Computed values

Within r2SCAN, TlBiCr₂O₈ (P3̄, No. 147) is found to have a me* (∥ ab) of 1.4 m_e and a conduction-band effective mass along c of 2.2 m_e.
Within r²SCAN+rVV10, U₂H₂BrCl₃ (P3m1, No. 156) is found to have a me* (∥ ab) of 11 m_e and a conduction-band effective mass along c of 30 m_e.
LaMg₃P₃ (R3̄, No. 148) was studied in r2SCAN, where its me* (∥ ab) equals 0.43 m_e and its conduction-band effective mass along c equals 4.2 m_e.
CsRb2AcF6 (C2/m) was studied in r2SCAN, where its electron effective mass at 15° from the normal to the ab plane equals 0.58 m_e and its effective electron mass m*e (⊥ to that direction) equals 0.53 m_e.
NH4NbO(C2O4)2·4H2O (P21/m) was studied in r²SCAN+rVV10, where its effective mass mn* for electrons 3° away from [101] equals 7.5 m_e and its electron effective mass along b equals 14 m_e.
C₁₆H₆O₈Zn₂ (C2/c, No. 15) was studied in r²SCAN+rVV10, where its electron effective mass along b equals 3.2 m_e and its effective mass of electrons at an angle of 13° to the crystallographic c axis equals 23 m_e.
BaCaSnSb₂ (Cmc2₁, No. 36) was studied in r²SCAN+rVV10, where its electron effective mass me* along the a direction equals 0.23 m_e, its electron effective mass along b equals 0.63 m_e and its conduction-band effective mass along c equals 0.87 m_e.
Within r²SCAN+rVV10, LaY₂ScSe₆ (R3, No. 146) is found to have a me* (∥ ab) of 1.4 m_e and a conduction-band effective mass along c of 3.1 m_e.
Within r2SCAN, Ag₃Ga(PO₄)₂ (C2/m, No. 12) is found to have an effective mass mn* for electrons 6° away from [101̄] of 0.44 m_e, an effective mass mn* for electrons 14° away from [101] of 0.48 m_e and an electron effective mass along b of 0.66 m_e.
Within r2SCAN, La₂CuAlS₅ (Cmc2₁, No. 36) is found to have an electron effective mass me* along the a direction of 0.53 m_e, a conduction-band effective mass along c of 0.76 m_e and an electron effective mass along b of 2.1 m_e.
Within r²SCAN+rVV10, Cs₃Er₂PuS₆ (C2/m, No. 12) is found to have a mn* at 8° to the bc-plane normal of 8.1 m_e, an electron effective mass along b of 9.4 m_e and an effective mass of electrons at an angle of 8° to the crystallographic c axis of 40 m_e.
Na₂PbHfTe₄ (P2/m, No. 10) was studied in r²SCAN+rVV10, where its electron effective mass along b equals 0.19 m_e, its conduction-band effective mass along the [101] axis equals 1.1 m_e and its conduction-band effective mass along the [101̄] axis equals 48 m_e.
Within r²SCAN+rVV10, SrSn₂Se₃ (Pmc2₁, No. 26) is found to have an electron effective mass me* along the a direction of 0.19 m_e, a conduction-band effective mass along c of 0.19 m_e and an electron effective mass along b of 0.36 m_e.
Rb₂ZrBr₈ (C2/m, No. 12) was studied in r²SCAN+rVV10, where its electron effective mass me* along the a direction equals 0.49 m_e.
Within r²SCAN+rVV10, CsYSeS (P-3m1) is found to have a me* (∥ ab) of 0.48 m_e and a conduction-band effective mass along c of 0.56 m_e.
Experiment gives ZnInGaO4 (R-3m) an electron mass of 0.2 m_e (Seebeck coefficient against carrier density). ZnInGaO₄ (Cmcm, No. 63) was studied in r2SCAN, where its electron effective mass along b equals 0.22 m_e, its electron effective mass me* along the a direction equals 0.23 m_e and its conduction-band effective mass along c equals 0.23 m_e.